{"formula": "Co₂LiSi", "sg": "Fm-3m, #225", "xc": "DFT-r2SCAN", "computed electronic band gap [eV]": 0.00}
{"formula": "Fe3Zn3As4", "sg": "P-4m2", "xc": "r2SCAN+rVV10", "volume per atom [A^3/atom]": 18.5}
{"formula": "Zr₂Na₄Ge₃O₁₂", "sg": "R-3c, #167", "xc": "G0W0 with the Bethe-Salpeter equation (from r2SCAN)", "lowest direct excitonic transition energy from G₀W₀ and the Bethe–Salpeter equation [eV]": 5.89}
{"formula": "Ag₂SrSe₂", "sg": "I4₁/amd, #141", "xc": "DFT-r2SCAN", "density [g/cm3]": 5.78, "ΔE vs. competing phases [meV per atom]": 38, "cohesive energy [eV atom⁻¹]": 3.51}
{"formula": "Sn₃InAuCs₄", "sg": "P1, #1", "xc": "HSEsol", "computed electronic band gap [eV]": 0.73}
{"formula": "sulvanite NbCu₃Te₄", "sg": "P-43m, #215", "xc": "r2SCAN+rVV10", "density [g/cm3]": 6.40, "cohesive energy [eV atom⁻¹]": 3.98}
{"formula": "WSnSe₅", "sg": "P1, #1", "xc": "r2SCAN+rVV10", "formation energy from the elements [eV atom⁻¹]": -0.42}
{"formula": "MoNbTi₂", "sg": "Fm-3m, #225", "xc": "DFT-r2SCAN", "net spin moment [μB per atom]": 0.00}
{"formula": "ZnY₂Se₄", "sg": "Pnma, #62", "xc": "r2SCAN+rVV10", "net spin moment [μB per atom]": 0.00}
{"formula": "Al₄O₅", "sg": "C2/c, #15", "xc": "DFT-r2SCAN", "density [g/cm3]": 3.14, "ΔE vs. competing phases [meV per atom]": 151, "cohesive energy [eV atom⁻¹]": 6.09}
{"formula": "ZnMg₃Sr₂P₄", "sg": "P3m1, #156", "xc": "LAK", "net spin moment [μB per atom]": 0.00}
{"formula": "Nb₂TiO₄", "sg": "P-1, #2", "xc": "DFT-r2SCAN", "net spin moment [μB per atom]": 0.00}
{"formula": "ZrFe₂Ag₂O₅", "sg": "C2/m, #12", "xc": "r2SCAN+U", "max. atomic moment [Bohr magnetons]": 3.92, "μ0M [T]": 0.00, "abs((N_↑ − N_↓)/(N_↑ + N_↓)) at EF [%]": 0.00, "energetic preference for ferromagnetism over the lowest-lying alternative ordering [meV per magnetic atom]": -92}
{"formula": "AgGaO2", "sg": "I-42d", "xc": "r2SCANh", "computed direct band gap [eV]": 1.46, "density [g/cm3]": 6.46, "ΔE vs. competing phases [meV per atom]": 72, "experiment": "AgGaO2 (β, Pna21): band gap 2.1 eV"}
{"formula": "Ga₆CoLaBa", "sg": "F-43m, #216", "xc": "DFT-r2SCAN", "volume per atom [A^3/atom]": 21.0}
{"formula": "In₃Na", "sg": "Pnma, #62", "case": "(211) facet", "xc": "DFT-r2SCAN", "surface energy γ [J m-2]": 0.41}
{"formula": "Cr₂AgNa₂O₈", "sg": "P-1, #2", "xc": "DFT-HSE06", "formation energy from the elements [eV atom⁻¹]": -1.38}
{"formula": "NbMg₂N₃", "sg": "Cmc2₁, #36", "case": "(010) facet", "xc": "DFT-r2SCAN", "surface energy γ [J m-2]": 1.70}
{"formula": "Hf3Ti2Co2Pd13", "sg": "P4/mmm", "xc": "DFT-PBEsol", "remark": "the magnetic order is undecided", "max. atomic moment [Bohr magnetons]": 0.93, "μ0M [T]": 0.00, "abs((N_↑ − N_↓)/(N_↑ + N_↓)) at EF [%]": 0.00, "energetic preference for ferromagnetism over the lowest-lying alternative ordering [meV per magnetic atom]": -1}
{"formula": "Mn₂C", "sg": "Pnnm, #58", "xc": "DFT-PBEsol", "volume per atom [A^3/atom]": 9.1}
{"formula": "TcMnO₃", "sg": "Pnma, #62", "xc": "DFT-r2SCAN", "formation energy from the elements [eV atom⁻¹]": -1.77}
{"formula": "CuSm₂BaO₅", "sg": "P4/mbm, #127", "xc": "DFT-r2SCAN", "volume per atom [A^3/atom]": 14.1, "experiment": "CuSm2BaO5 (Pnma): volume 14.42 Å³/atom (diffraction)"}
{"formula": "Sb2F5", "sg": "Cmmm", "xc": "r2SCAN+rVV10", "volume per atom [A^3/atom]": 20.9}
{"formula": "MoScMnO₄", "sg": "Imma, #74", "xc": "r2SCAN+U", "formation energy from the elements [eV atom⁻¹]": -2.69}